Calculated properties

With r2SCAN+rVV10, we obtain for tetragonal Pb2OF2 in P42/nmc, no. 137 a calculated band gap of 3.18 eV. With r2SCAN, we obtain for a WC-type ZrTe(10-10) slab (slab: large) an adsorption energy of H by r2SCAN of -1.36 eV. With r2SCAN, we obtain for Ga3O3(AsO4) in R3m a density of 5.16 g/cm³, an energy above competing phases of 15 meV/atom and a cohesive energy of 4.63 eV/atom. Calculations on Sc2OsZn in P4/mmm with r2SCAN+rVV10 yield a formation energy of -0.48 eV per atom. Calculations on tetragonal LiYF4 in I41/a, no. 88 with r2SCAN+rVV10 yield an elongation of the equilibrium shape of 1.12, a flatness of the equilibrium shape of 1, a share of the equilibrium shape on its main form of face of 54 %, a mean surface energy of the equilibrium shape of 0.79 J/m², a formation energy of a 5 nm particle of -4.020 eV per atom and a sphericity of the equilibrium shape of 0.94. Calculations on rhombohedral CdInSbTe in R3m, no. 160 with the study of doping limits (r2SCAN+rVV10, against HSE06's band edges) yield a n-type doping limit below the conduction-band bottom of -0.263 eV. With the study of a defect (r2SCAN, against HSE06's band edges), we obtain for antimony replacing hafnium (Sb_{Hf}) in triclinic Sc4Hf3O12 in P-1, no. 2 a defect's formation energy in mid-gap, under the growth that favours it of 0.64 eV. Calculations on trigonal Bi4As2Se3 in P-3m1, no. 164 with r2SCAN+rVV10 yield a density of 7.86 g/cm³, an energy above competing phases of 25 meV/atom, a cohesive energy of 2.95 eV/atom and a states at Fermi level of 0.08 per eV per atom. With r2SCAN, we obtain for L12 HfAl3 a formation energy of -0.41 eV per atom. Experimentally, HfAl3 (I4/mmm) has a formation enthalpy of -148 kJ/mol (give or take 0.021, at 300 K, by direct drop calorimetry). With RPBE, we obtain for orthorhombic La2Zn3Ga5 in Ibam, no. 72 an adsorption energy of H by RPBE of -0.079 eV, an adsorption energy of CO by RPBE of -0.45 eV and an adsorption energy of H less that of CO by RPBE of 0.37 eV. Calculations on tetragonal Cu4Au3Zn in P4/mmm, no. 123 with r2SCAN yield a volume of 14.1 Å³ per atom. Calculations on the (101) surface of ThPt2Al2 in P4/nmm with r2SCAN yield a surface energy of 1.53 J/m². Calculations on trigonal ZrGe2O6 in P-31m, no. 162 with r2SCAN yield a formation energy of -2.44 eV per atom. With QSGW with the vertex, we obtain for CdAlSbTe in R3m a band gap by QSGW with the vertex of 2.04 eV and a least direct gap by QSGW with the vertex of 2.04 eV. With G0W0@r2SCAN, we obtain for orthorhombic Na2Ca2(CO3)3 in Amm2, no. 38 a calculated band gap by G0W0 of 8.23 eV. In the lab, it shows an optical gap of 6.05 eV (powder, UV cutoff edge in diffuse reflectance). Calculations on a triclinic Y16TaMo15O48(0 1 -1) slab in P-1, no. 2 with r2SCAN+U yield a surface energy of 1.45 J/m². Calculations on a NaTl-type LiZn(1 0 0) slab in Fd-3m, no. 227 with r2SCAN yield a work function of 3.27 eV. Calculations on Ca6Si2O in P21/c with r2SCAN yield a magnetic moment of 0.00 μB per atom. Calculations on orthorhombic Hf2ZrN4 in Cmcm, no. 63 with the study of doping limits (r2SCAN, against HSE06's band edges) yield a n-type doping limit below the conduction-band bottom of -1.48 eV, a p-type doping limit above the valence-band top of 0.37 eV and a higher doping limit of 0.37 eV. Calculations on RbAgHfTe3 in P21/m with r2SCAN yield a bulk modulus of 23 GPa. Calculations on orthorhombic SrPH in Pnma, no. 62 with HSE06 yield a magnetic moment of 0.00 μB per atom. With r2SCAN, we obtain for Rb4PrBi(IO3)10 in C2 a formation energy of -0.88 eV per atom. Calculations on rhombohedral MnPt4Cu3 in R-3m, no. 166 with r2SCAN yield a largest atomic moment of 4.07 μB, a magnetisation of 0.00 T, a size of the spin polarisation at Fermi level of 0.00 % and a lead of parallel spins over the best other order of -44 meV per magnetic atom. Calculations on a neutral oxygen vacancy (V_{O}) in orthorhombic LaFeO3 in Pnma, no. 62 with r2SCAN+U yield a change of the net moment by a vacancy of 0.00 μB.